| Formula | Space group | System | Method | V/N [Å^3/atom] | experiment |
|---|---|---|---|---|---|
| Ac<sub>2</sub>O<sub>2</sub>Se | P-3m1 | - | r2SCAN | 23.1 | - |
| RhIn | R-3m | - | PET-OMAD-S (machine-learned potential) | 16.2 | RhIn (Pm-3m): volume 16.32 Å³/atom (diffraction) |
| Ni<sub>6</sub>Ga<sub>4</sub>AlTl | I4/mmm | - | HSE06 | 12.7 | - |
| Sr<sub>3</sub>TiAl<sub>2</sub>O<sub>9</sub> | P-3m1 | (0001) in-plane biaxial strain of -0.5% | PBEsol | 11.1 | - |
| SrAl<sub>2</sub>Ge<sub>2</sub>O<sub>8</sub> | P-3 | - | SevenNet-l3i5 (machine-learned potential) | 15.1 | - |
| In<sub>6</sub>P<sub>4</sub>SbAs | Cm | (010) in-plane biaxial strain of +3% | r2SCAN | 28.8 | - |
| Sr2NaLaIr | P4/mmm | - | r2SCAN-L | 40.5 | - |
| Zr4NiCu | P4/mmm | - | EAM (force field) | 18.2 | - |
| Ba<sub>5</sub>SrZrO<sub>8</sub> | Immm | - | rigid-ion Morse (force field) | 20.5 | - |
| ordered In<sub>0.8</sub>Ga<sub>0.2</sub>N | R-3m | - | PBEsol | 11.9 | - |
| SnZrI6 | R-3 | - | PET-OMAD-S (machine-learned potential) | 38.4 | - |
| ordered Ga<sub>0.5</sub>Al<sub>0.5</sub>N | P-4m2 | (001) in-plane biaxial strain of +1.6% | PBEsol | 11.1 | - |
| ZrHfAlC | P-3m1 | - | MACE-MPA-0 (machine-learned potential) | 16.9 | - |
| Sc<sub>2</sub>GaN<sub>3</sub> | P-3m1 | (0001) in-plane biaxial strain of -1% | CHGNet 0.3.0 (machine-learned potential) | 10.8 | - |
| ordered ZnS<sub>0.5</sub>Te<sub>0.5</sub> | P-4m2 | uniaxial strain ε = -1.6% along [001] | PET-OMAD-S+D3(BJ) (machine-learned potential) | 22.5 | - |
| CdIn<sub>2</sub>SnO<sub>6</sub> | R3 | uniaxial strain ε = +1.5% along [1-100] | SevenNet-0 (machine-learned potential) | 13.5 | - |